As measured, bulk HfO2 (monoclinic, P21/c) has a smallest direct gap of 5.61 eV (powder, 300 K, diffuse reflectance). Within HSE12s, the (100) surface of HfO2 (Pmn21) (5.1 Å film) is found to have a calculated minimum direct energy gap of 4.516 eV.
Within HSE12, the (100) surface of BaGeO3 (P212121) (4.6 Å film) is found to have a calculated minimum direct energy gap of 5.949 eV.
Within HSE06, the (111) surface of Li2PtH6 (Fm-3m) (11.4 Å film) is found to have a calculated minimum direct energy gap of 4.565 eV.
Within HSEsol, an orthorhombic indium gallium phosphide In₃Ga₂P₅(010) slab (#44) (film thickness 10.1 Å) is found to have a calculated minimum direct energy gap of 1.817 eV.
Within HSE06, the (100) surface of In2PAs (Pmn21) (10.6 Å film) is found to have a calculated minimum direct energy gap of 1.530 eV.
monoclinic RbHgF₂Br (#11) was studied in GW (G0W0 from r2SCAN), where its calculated minimum direct energy gap equals 5.155 eV.
Within HSE06, a (010)-oriented film of rubidium silver chloride RbAg₂Cl₃ (thickness ≈ 8 Å, indices referred to the ordered cell, Au substituted for the outermost Ag) is found to have a calculated minimum direct energy gap of 2.015 eV.
a monoclinic barium molybdenum oxide Ba₃MoO₆(010) slab (#12) (film thickness 9.1 Å) was studied in HISS (remark: doubtful: the cells may differ in a second way, such as a distortion that only some of them made, so their differences needn't come from the stated change), where its calculated minimum direct energy gap equals 3.634 eV.
A (11-20) film of PbSnTe2 (about 9 Å thick ({110} on the underlying cubic axes), with Se for the outermost Te) was studied in N12, where its calculated minimum direct energy gap equals 0.828 eV.
The (100) surface of Y2ScInN4 (Pmm2) (11.9 Å film) was studied in HSEsol, where its calculated minimum direct energy gap equals 2.218 eV.
Within HISS, the (010) surface of InGaB2As4 (P1) (7.4 Å film) is found to have a calculated minimum direct energy gap of 1.738 eV.
a tetragonal potassium indium telluride KInTe₂(100) slab (#140) (film thickness 4.3 Å) was studied in HSE06, where its calculated minimum direct energy gap equals 2.944 eV.
a monoclinic Cs₂ZrCl₄Br₂(001) slab (#12) (film thickness 12.2 Å) was studied in HSEsol, where its calculated minimum direct energy gap equals 4.524 eV.
tetragonal K₂CdGeSe₄ (#82) was studied in HSE06, where its calculated minimum direct energy gap equals 2.533 eV.
Within HSE06, a rhombohedral In₄GaTe₃Se₂(010) slab (#160) (film thickness 4.2 Å) (remark: doubtful) is found to have a calculated minimum direct energy gap of 0.634 eV.
a rhombohedral lithium gold hydride LiAuH₂(112̄0) slab (#166) (film thickness 7.8 Å) was studied in HSE06 (remark: doubtful: the k-points may have missed a band edge, or a crossing of bands), where its calculated minimum direct energy gap equals 2.244 eV.
an orthorhombic calcium copper oxide CaCuO₂(001) slab (#63) (film thickness 7.7 Å) was studied in HSE12s, where its calculated minimum direct energy gap equals 1.246 eV.
a rhombohedral yttrium gallium selenide YGaSe₂(112̄0) slab (#166) (film thickness 6.0 Å) was studied in HSE06, where its calculated minimum direct energy gap equals 1.319 eV.
a monoclinic PbGe₂F₆(010) slab (#12) (film thickness 6.9 Å) was studied in LDA (remark: doubtful: the cells may differ in a second way, such as a distortion that only some of them made, so their differences needn't come from the stated change), where its calculated minimum direct energy gap equals 4.290 eV.
The (100) surface of Cd2Hg2ZnS5 (I-4m2) (4.0 Å film) was studied in HSEsol, where its calculated minimum direct energy gap equals 2.623 eV.
Within r2SCAN, the (100) surface of BaNiO2 (Cmcm) (11.3 Å film) is found to have a calculated minimum direct energy gap of 0.443 eV.
a rhombohedral SrUO₄(112̄0) slab (film thickness 3.9 Å) was studied in HSE06, where its calculated minimum direct energy gap equals 4.004 eV.
Within HISS, the (100) surface of LaAgOSe (P4/nmm) (6.1 Å film) is found to have a calculated minimum direct energy gap of 1.673 eV.
Within PBEsol, a monoclinic cesium vanadium chloride CsVCl₆(010) slab (#12) (film thickness 17.2 Å) is found to have a calculated minimum direct energy gap of 0.852 eV.
The (110) surface of La2NSeF (C2/m) (11.4 Å film) was studied in HSE06, where its calculated minimum direct energy gap equals 3.077 eV.
a monoclinic Sn₄SeTe₃(110) slab (#13) (film thickness 11.1 Å) was studied in HLE17, where its calculated minimum direct energy gap equals 0.987 eV.
Within HSE12s+SOC, rhombohedral In₂Ga₃PSb₄ (#160) (remark: doubtful: the k-points may have missed a band edge, or a crossing of bands) is found to have a calculated minimum direct energy gap of 0.250 eV.
a rhombohedral calcium lanthanum zirconium oxide CaLa₂ZrO₆(101̄0) slab (#148) (film thickness 6.9 Å) was studied in HISS+SOC, where its calculated minimum direct energy gap equals 5.204 eV.
Within MS-B86bl, a monoclinic indium gallium aluminum phosphide InGa₃AlP₅(010) slab (#8) (film thickness 7.8 Å) is found to have a calculated minimum direct energy gap of 1.562 eV.
Within HSE06, the (010) surface of Sr2ZnPBi (P21/m) (6.7 Å film) is found to have a calculated minimum direct energy gap of 1.157 eV.
In experiments on bulk PbSnS3 (orthorhombic, Pnma), the band gap is 1.05 eV. The (010) surface of PbSnS3 (Pnma) (3.9 Å film) was studied in PBEsol, where its calculated minimum direct energy gap equals 2.301 eV.
Within revTPSS, the (001) surface of NaO4I (C2/c) (8.8 Å film) is found to have a calculated minimum direct energy gap of 2.630 eV.